Computed values

In experiments on Ti3O (P-31c), the volume is 13.72 Å³/atom (diffraction). Within r2SCAN meta-GGA, Ti3O [R32] is found to have a volume of 14 Å³ per atom.
Cd4S2SeTe [R3m] was studied in r2SCAN meta-GGA, where its volume equals 23 Å³ per atom.
Within DFT (PBEsol), InGa3PSb3 [Amm2] (-1.5% biaxial strain in the (100) plane) is found to have a volume of 27 Å³ per atom.
Within HSE06 hybrid DFT, Fr2AsOF5 [I4mm] (-1.6% [110] uniaxial strain) is found to have a volume of 23 Å³ per atom.
In the lab, Bi (R-3m) shows a volume of 35.38 Å³/atom (diffraction). Within WC, simple cubic Bi is found to have a volume of 34 Å³ per atom.
SnTiTe4 [P2/m] was studied in rev-vdW-DF2, where its volume equals 30 Å³ per atom.
Within r2SCAN meta-GGA, LiSe2 [Pa-3] is found to have a volume of 22 Å³ per atom.
Within SevenNet-0 (machine-learned potential), Ca2N2S [C2/c] (P = 8 GPa) is found to have a volume of 16 Å³ per atom.
inverse Heusler Ti2FeGa (+1.2% [111] uniaxial strain) was studied in r2SCAN meta-GGA, where its volume equals 14 Å³ per atom.
Within CHGNet 0.3.0 (machine-learned potential), MgHg2ZnTe4 [P-4m2] (-0.5% [001] uniaxial strain) is found to have a volume of 34 Å³ per atom.
Lu2SnO [P4/nmm] (+3% [110] uniaxial strain) was studied in SevenNet-l3i5 (machine-learned potential), where its volume equals 21 Å³ per atom.
Within r2SCAN meta-GGA, FePt3Ni4 [Immm] is found to have a volume of 13 Å³ per atom.